Compound  Space group  Case  Functional  Cell volume per atom [Å³ per atom]  measured
SrScPt2Zn  F222  -  DFT-PBEsol  20.7  -
ZrMgSi  P-6m2  -  DFT (LDA)  17.5  -
ZnSnO3  Amm2  -  MACE-MPA-0 (machine-learned potential)  17.3  -
PdSnIn2  Cmmm  -  PET-OMat-S (machine-learned potential)  25.7  -
MgScPtCu  F-43m  -  HISS  16.5  -
ordered In0.6Ga0.4N  Imm2  -  PET-MAD-S 1.6 (machine-learned potential)  13.8  -
AlB2N3  P3m1  at 2.5 GPa  PET-OMat-S (machine-learned potential)  7.4  -
Sc2GeC  R3m  -  DFT-r2SCAN  16.6  -
CsNaS2  Imm2  -  DFT-PBEsol  35.4  -
MgNiO2  Pmmm  -  DFT-r2SCAN  9.1  -
In2SnSTe2  P3m1  -  optB88-vdW  29.5  -
Ti2CoAl3  R-3m  at 8 GPa  optB88-vdW  14.0  -
SrZnO2  R-3m  +1% biaxial strain in the (10-10) plane  DFT-r2SCAN  18.9  unstrained SrZnO2 (Pnma): volume = 13.90 Å³/atom (diffraction)
Hf2TiInC  P4/mmm  -  PET-OMat-S (machine-learned potential)  17.4  -
ordered Mg0.25Cd0.5Hg0.25Te  P-42m  at 2 GPa  DFT-r2SCAN  33.4  -
ordered Rb2KAu2Br0.5Cl0.5  Imm2  -  DFT-r2SCAN  32.7  -